Calculated properties

DFT-PBEsol predicts that monoclinic barium metaniobate (BaNb2O6) [#12] (remark: doubtful) has a reciprocal of the direction-averaged inverse hole effective mass of 1.330 m₀.

DFT-PBEsol gives B2 nickel monoaluminide a highest zone-center phonon frequency of the computed cell of 360.4 1/cm, a ν (Hill average) of 0.299, an isotropic aggregate V_P of 6.808 km/s, a S-wave velocity of the polycrystalline material of 3.647 km/s and an elastic Debye temperature θ_D of 533.8 K. In experiments on it, the Poisson's ratio is 0.31 (single crystal, aggregate average of measured single-crystal constants).